We ran r2SCAN on ZnSnP4O12 in C2/c and found that its mean atomic volume is 13.6 Å³ per atom. In experiments on DyAgTe2 (P-421m), the density is 7.5 g/cm³ (tetragonal, AgGdTe2 type, X-ray). We ran HSE06 on DyAgTe2 in P-421m and found that its mass density is 7.34 g/cm^3 and its signed distance to the hull of all other phases (positive above) is -6 meV/atom. We ran r2SCAN, with faces that a learned potential relaxed and DFT didn't on Ca2Ge3O8 in C2/m and found that its 5 nm particle formation energy from slabs optimized with a machine learning potential rather than DFT is -2.264 eV per atom. We ran HSE06 on Li2BaSrH6 in P4/mmm and found that its E_form is -0.57 eV per atom. When the point defect N(i) in Hf2BBi in P63/mmc is calculated with r2SCAN, the binding energy of a single interstitial N atom is 0.96 eV, the effective volume of one added nitrogen atom is 8.9 Å3 and the Δμ_tot of the cell upon incorporation of a single N atom is 0.00 μB. When the (0001) surface of HfTaB4 in P6/mmm (slab: large) is calculated with RPBE, the RPBE ΔE_ads(*H) is -0.98 eV. We ran r2SCAN on the point defect S(i) in Ti3GaC in Cmcm (remark: with one C atom pushed out of its site) and found that its effective volume of one added sulfur atom is 15.9 Å3. When Sc7Si2Te2 in Imm2 is calculated with r2SCAN, the highest magnetic moment on any atom is 0.39 μB, the magnetic polarization J is 0.00 T, the absolute value of the spin polarization at EF is 0.00 % and the energy by which FM order is favored over the best competing order is -4 meV per magnetic atom. We ran r2SCAN+U (on a learned potential's structures, which DFT didn't relax again where its forces were small, with any size correction from that potential's own relaxations) on HfV2O7 in Pa-3 (ion: Cu, by: interstitial, directions: 1) (remark: here with no correction for the supercell's size) and found that its interstitial Cu migration barrier along the lowest-energy path is 0.337 eV. When Sb2Se2S in Pnma is calculated with r2SCAN+D4, the bulk modulus B is 23 GPa. When the (100) surface of BeCr2O4 in Pnma is calculated with HSE06, as a correction to r2SCAN+rVV10 (remark: about 1.5 eV more on a face of like energy), the ionization potential from the HSE06 hybrid functional is 5.54 eV and the hybrid-functional (HSE06) electron affinity at the most stable facet is 0.93 eV. When a (100)-oriented A15 Mo3Sn surface is calculated with r2SCAN, the work function is 4.26 eV. We ran HSE06 on Rb2Pb2Te3 in I213 and found that its computed VBM–CBM gap is 1.71 eV. When Cu2MgGeSe4 in I-42m is calculated with an optimally tuned hybrid with spin-orbit coupling, the computed VBM–CBM gap is 1.29 eV. When Gd8MnAl7O24 in P-1 is calculated with r2SCAN, the G is 95 GPa and the Young's modulus of elasticity is 246 GPa. When Sr3Sc2O6 in I4/mmm is calculated with HSE06, the computed VBM–CBM gap is 4.06 eV. We ran r2SCAN on TaP2 in C2/m and found that its mean atomic volume is 15.9 Å³ per atom. When a (110)-oriented LiAlS2 surface in Pna21 is calculated with r2SCAN+rVV10, the E_surf is 0.77 J/m^2. When DyMoB4 in Pbam is calculated with HSE06 (remark: 4f levels left out), the computed VBM–CBM gap is 0.48 eV. We ran r2SCAN on Mg36RuIr17 in P4/mmm and found that its bulk modulus B is 85 GPa. We ran HSE06 on YInSe2 in R-3m and found that its computed VBM–CBM gap is 1.25 eV. We ran r2SCAN on La3AlC3 in Pmma and found that its mass density is 5.18 g/cm^3, its signed distance to the hull of all other phases (positive above) is -14 meV/atom, its cohesive energy is 5.83 eV per atom and its D(EF) is 0.48 per eV per atom. We ran r2SCAN on SnV6O12 in R-3 and found that its mean atomic volume is 10.0 Å³ per atom. We ran HSE06 on BiCdO3 in R3 and found that its computed minimum direct energy gap is 2.37 eV. When Zr10In3Sb3 in P-62m is calculated with r2SCAN, the bulk modulus B is 110 GPa. As measured, MgSO4 (Cmcm) has a bulk modulus of 64.11 GPa (neutron powder diffraction to 6.4 GPa at room temperature). When MgSO4 in Cmcm is calculated with r2SCAN+rVV10, the bulk modulus B is 81 GPa. We ran r2SCAN on the (02-1) surface of OsBe7Ge8As16 in P1 and found that its E_surf is 0.83 J/m^2. When the point defect Cl(i) in Co9Ge4B2 in I-42m is calculated with r2SCAN, the effective volume of one added chlorine atom is 22.2 Å3 and the Δμ_tot of the cell upon incorporation of a single Cl atom is 2.94 μB. When a (001)-oriented GdRuIn5 surface in P4/mmm is calculated with r2SCAN, the adsorption energy of intact H2O (r²SCAN) is -0.88 eV. When Hf3GeO8 in I-42m is calculated with r2SCAN, the elongation of the equilibrium morphology is 1, the flatness of the equilibrium crystal habit is 1.14, the ⟨γ⟩_Wulff is 1.56 J/m^2, the formation energy of a 5 nm nanoparticle is -3.169 eV per atom, the Wulff shape sphericity Ψ is 0.95 and the proportion of the equilibrium crystal habit covered by {001} faces is 13 %. Experiment gives BaZrO3 (Pm-3m) a smallest direct gap of 4.89 eV (cubic perovskite, UV-visible transmittance). We ran HSE06 on cubic BaZrO3 and found that its computed minimum direct energy gap is 4.97 eV. We ran HSE06 on Cs3GeTe3 in C2/c and found that its computed minimum direct energy gap is 1.93 eV.